DFT results

LiZn2GaO4 (I-42m) / HSE06 / calculated least direct gap: 3.58 eV / density: 4.95 g/cm³ / energy above competing phases: 14 meV/atom
cesium lead fluoride CsPbF3 (R3c, no. 161) / DD-r2SCANH with spin-orbit coupling / excess of the least direct gap over the band gap by DD-r2SCANH: 0.03 eV
molybdenum rhenium carbide Mo4ReC5 (P-6m2, no. 187) / r²SCAN / density: 10.20 g/cm³ / energy above competing phases: 16 meV/atom / cohesive energy: 6.94 eV/atom / states at Fermi level: 0.18 per eV per atom
RbAsSe2 (Pbcm) / r2SCAN+rVV10 / density: 4.25 g/cm³ / cohesive energy: 3.03 eV/atom
Mg6Al6As8S15 (P2/m, no. 10), gap: HSE06, wavelength: 589, thickness: 500 / r2SCAN+rVV10 with independent particles and HSE06's gap, at long wavelengths / long-wave refractive index by independent particles: 2.59 / long-wave birefringence by independent particles: 0.261
titanium vanadium germanide TiVGe (I4/mmm, no. 139) / r²SCAN / volume: 15.0 Å³ per atom
NdPdTl (P-62m) / r²SCAN / density: 10.69 g/cm³ / energy above competing phases: -34 meV/atom / states at Fermi level: 0.70 per eV per atom
strontium palladium sulfide SrPdS (Cmcm, no. 63) / r²SCAN / density: 5.57 g/cm³ / cohesive energy: 4.36 eV/atom
lithium silicide Li4Si (I4/m, no. 87) / r²SCAN / volume: 15.4 Å³ per atom
Ba4Bi3 intermetallic (I-43d, no. 220) / PBEsol / mean linear thermal expansion at 300 K in the full quasi-harmonic approximation by PBEsol: 20.2 10⁻⁶/K / share of the other modes' expansion at 300 K that stiffening modes cancel, by PBEsol: 0.0 % / adiabatic warming under pressure at 300 K by PBEsol: 16.1 K/GPa
gold tantalum telluride Au3TaTe4 (P-43m, no. 215) / r2SCAN+rVV10 / bulk modulus: 32 GPa / shear modulus: 18 GPa / Young's modulus: 45 GPa
RbTaWO6 (Imma) / r2SCAN, of the electrons alone, at long wavelengths / birefringence: 0.059 / refractive index: 2.163
lutetium tantalum molybdenum carbide Lu2TaMoC4 (R-3m, no. 166) / PBEsol with the coupling to phonons / Sommerfeld coefficient γ: 15.51 mJ/(mol K²)
BaMg2N2 (P-3m1) / r²SCAN / hole mass in the heaviest direction: 1.44 mₑ / holes' distance to the next band at their edge: 0.12 eV / least vertical distance from the electrons' band to the next, near its edge: 3.42 eV / holes' least distance to the next band, among the states near their edge: 0.03 eV / distance from the electrons' edge to the other spin's: 0.00 eV / distance from the holes' edge to the other spin's: 0.00 eV
ThTiBr4Cl4 (I-4, no. 82) / r2SCAN+rVV10 / volume: 31.1 Å³ per atom
tetragonal SrSnO3 (I4/mcm, no. 140) / r²SCAN / mean electron mass: 0.31 electron masses
mercury vanadium oxide HgVO3 (P-1, no. 2) / r²SCAN / electronic permittivity: 5.63
MgNiGa (Imma) / r²SCAN / bulk modulus: 111 GPa
ordered Ga0.5Al0.5Cl3 (P312, no. 149) / HSE06 / calculated least direct gap: 5.27 eV
Cs2Po2O5 (Amm2, no. 38) / HSE06 / energy of formation: -1.11 eV per atom
AgCrGeS4 (P2/m, no. 10) / r2SCANh / band gap by r2SCANh: 0.92 eV / excess of the least direct gap over the band gap by r2SCANh: 0.41 eV
beta-GaO(OH) (Pmn21) / r2SCAN+D4 / energy of formation: -1.75 eV per atom [lab value: GaO(OH) (Pnma): formation enthalpy = -705.1 kJ/mol (powder, from solubility measurements and heat-capacity entropy)]
half-Heusler HfIrSb / r²SCAN / electronic permittivity by r2SCAN: 14.17
Sr2OI2 (Ibam, no. 72) / G0W0 with spin-orbit coupling / calculated band gap: 5.14 eV